DFT results

Compound, Symmetry, Theory, Calculated energy gap [eV], expt.
wurtzite AlN, P63mc, DD-RSH-CAM, 6.47, "band gap = 6.2 eV (2H, 300 K)"
Tl2Zn3Te4, C2/c, hybrid DFT (HSE06), 1.93, -
MgInTeI, R3m, hybrid DFT (HSE06), 1.96, -
monoclinic LaTaO4, -, hybrid DFT (HSE06), 5.12, -
CaBi4Ti4O15, Cmc2_1, hybrid DFT (HSE06), 3.98, band gap = 3.36 eV
Sn2SbS2I3, Cmc2_1, HSE06+D3, 1.26, Sn2SbS2I3 (Cmcm): band gap = 1.5 eV (photoconductivity)
IrSiP, Pmn2_1, hybrid DFT (HSE06), 0.48, -
Ge2AsSe, R-3m, DFT (r2SCAN), 0.00, -
Tl2CuCdScTe4, C2/m, hybrid DFT (HSE06), 1.21, -
ordered Sc0.125Al0.875N, Cm, hybrid DFT (HSE06), 5.36, -
Ga2Al2GeO8, C2/m, DFT (r2SCAN), 3.79, -
Tl2O, Fd-3m, HSE06 with spin-orbit coupling, 0.36, -
SrCu2O2, I41/amd, r2SCAN+U, 2.44, band gap = 3.2 eV (p-type)
GaSiCN, P3m1, DD-r2SCANH with spin-orbit coupling, 4.54, -
BiSbTe2Se2, Cm, hybrid DFT (HSE06), 0.94, -
La3Ge6N11, P4bm, hybrid DFT (HSE06), 4.25, -